{"compound": "Y2Pd4Ga3Ge", "space_group": "P-4m2", "system": "neutral Pd monovacancy (site 2 of 3), 30-atom cell, from the pure elements", "method": "r²SCAN", "defect formation energy [eV]": 1.79}
{"compound": "Zn4S2SeTe", "space_group": "P3m1", "system": "neutral Zn monovacancy (next to 3 S and 1 Se), 32-atom cell", "method": "PBEsol", "remark": "doubtful", "computed widest gap near the Fermi level [eV]": 1.154}
{"compound": "CoNiSi", "space_group": "Pnma", "system": "Mo-for-Co substitution, 25% Mo", "method": "r²SCAN", "density of states within about 0.4 eV of the Fermi level [states/eV per atom]": 0.516, "spin polarisation near the Fermi level [%]": -40.82, "net spin moment of the cell [μB]": 4.45, "largest spin moment on one atom [μB]": 1.481}
{"compound": "Ta4Nb3N7", "space_group": "P-6m2", "system": "O substituting for N (site 3 of 4), 14.3% O", "method": "r2SCAN+rVV10", "computed gap between filled and empty levels [eV]": 0.000}
{"compound": "MgPd3Au3 (0001)", "space_group": "P6_3/m", "system": "9.3 Å film", "method": "vdW-DF3-opt2", "work function [eV]": 5.28}
{"compound": "TaNi5 (100)", "space_group": "Cmmm", "system": "3.6 Å film", "method": "vdW-DF3-opt1", "remark": "doubtful: it includes the strain energy of another functional's geometry", "surface energy [J/m2]": 2.77}
{"compound": "In4NAs3", "space_group": "P-4m2", "method": "r²SCAN", "lattice constant a [Å]": 4.138, "lattice constant c [Å]": 11.51}
{"compound": "NbVFe2", "space_group": "P4/mmm", "method": "r²SCAN", "remark": "doubtful", "net moment [μB/atom]": 0.43}
{"compound": "Ca3ZnAl3Ge2", "space_group": "P-62m", "system": "neutral Zn-on-Ge antisite, 27-atom cell, from the pure elements", "method": "HSE06", "remark": "doubtful: it includes the strain energy of another functional's geometry", "defect formation energy [eV]": 1.03}
{"compound": "Ba2CdB2O6", "system": "(100) film, about 8 Å thick", "method": "HSE06", "ionization energy [eV]": 5.16}
{"compound": "MoRh2", "space_group": "P2_1/m", "method": "PBEsol", "volume [Å³/atom]": 14.0}
{"compound": "O3-NaTiS2", "system": "neutral Na self-interstitial, 28-atom cell, from the pure elements", "method": "HSE06", "remark": "doubtful: it includes the strain energy of another functional's geometry", "defect formation energy [eV]": 1.59}
{"compound": "CuFe2S3", "space_group": "Pnma", "system": "As-for-S substitution (next to 2 Cu and 2 Fe), 1 in 12", "method": "PBEsol", "remark": "doubtful: the run may have ended in a false, metastable or unconverged electronic or spin state", "density of states within about 0.4 eV of the Fermi level [states/eV per atom]": 0.698}
{"compound": "W2V2S5Te3", "space_group": "P3m1", "system": "neutral W monovacancy (next to 6 Te), 36-atom cell", "method": "rVV10", "density of states within about 0.4 eV of the Fermi level [states/eV per atom]": 0.475, "spin polarisation near the Fermi level [%]": -17.19, "net spin moment of the cell [μB]": 4.721, "largest spin moment on one atom [μB]": 0.799}
{"compound": "PtCuGa4", "space_group": "P4/mmm", "method": "r²SCAN", "energy of formation [eV/atom]": -0.37}
{"compound": "BaNbP2O8", "space_group": "P-3m1", "method": "r²SCAN", "density of states within about 0.4 eV of the Fermi level [states/eV per atom]": 0.386}
{"compound": "Y4InS2", "space_group": "P21/m", "system": "neutral S interstitial, 28-atom cell, from the pure elements", "method": "HSE06", "remark": "doubtful: it includes the strain energy of another functional's geometry", "defect formation energy [eV]": -2.05}
{"compound": "C-type Lu2Si2O7", "system": "Rh-for-Si substitution, 16.7% Rh", "experiment": "undoped Lu2Si2O7 (C2/m): optical gap = 7.15 eV (10 K, exciton peak in synchrotron VUV luminescence excitation)", "method": "DD-r2SCANH", "computed widest gap near the Fermi level [eV]": 4.605, "computed gap between filled and empty levels [eV]": 4.605, "net spin moment of the cell [μB]": 1, "largest spin moment on one atom [μB]": 0.547}
{"compound": "MgZrRhZn", "space_group": "F-43m", "system": "(110) surface, 9.1 Å film", "method": "WC", "density of states within about 0.2 eV of the Fermi level [states/eV per atom]": 0.787}
{"compound": "Co2AgCu", "space_group": "I4/mmm", "system": "(100) surface, 5.3 Å film", "method": "vdW-DF", "largest spin moment on one atom [μB]": 1.853}
{"compound": "Ge5Si3C6", "space_group": "P1", "method": "LDA", "density of states within about 0.4 eV of the Fermi level [states/eV per atom]": 0.103}
{"compound": "Cs4Cu3AgO4", "space_group": "Fmm2", "method": "r²SCAN", "volume [Å³/atom]": 25.1}
{"compound": "CaLaAgTe3 (010)", "space_group": "P2_1/m", "system": "8.7 Å film", "method": "HSE12s", "electron affinity [eV]": 3.59}
{"compound": "CaMgCu (010)", "space_group": "P2_1/c", "system": "8.5 Å film", "method": "LDA", "computed band gap [eV]": 0.00}